Calculated properties

formula, symmetry, system, theory, remark, cell volume per atom [Å3/atom], experimental value
MgZnSSe, P3m1, -, GGA-PBEsol, -, 22.5, -
dihafnium nitride, "P4_2/mnm, no. 136", (001)-plane biaxial strain: +1.5%, PET-MAD-S 1.6 (machine-learned potential), -, 15.6, -
Si2CGe, "Pmn2_1, no. 31", -, TPSS, -, 14.9, -
InGaSTe, Fmmm, at 1 GPa, DFT-LDA, "doubtful: the k-mesh, or the interpolation on it, may be too coarse", 24.1, -
Bi2RuFeO6, "R3, no. 146", (11-20)-plane biaxial strain: -2%, SevenNet-0 (machine-learned potential), -, 12.9, -
Co4NiSi10, "R-3m, no. 166", (10-10)-plane biaxial strain: +0.8%, r²SCAN, -, 12.7, -
PdPtNi2O4, "C2/m, no. 12", (100)-plane biaxial strain: -2.4%, DFT-LDA, -, 9.8, -
MgZn4S5, "R3m, no. 160", -, BLYP, -, 22.2, -
TaMoCo6, "P-6m2, no. 187", (0001)-plane biaxial strain: -1.5%, GGA-PBEsol, -, 11.1, -
anatase titanium dioxide, -, -, DFT-LDA, -, 11.1, volume 11.17 Å³/atom (diffraction)
magnesium metasilicate, "Cm, no. 8", -, MACE-MPA-0 (machine-learned potential), -, 10.9, MgSiO3 (Pbca): volume 10.41 Å³/atom (diffraction)
TiW2NbO8, "Pmmm, no. 47", +2% uniaxial deformation along [010], MACE-MPA-0 (machine-learned potential), doubtful: it relaxed to a cell whose proportions differ from the given one's by over 8%, 12.2, -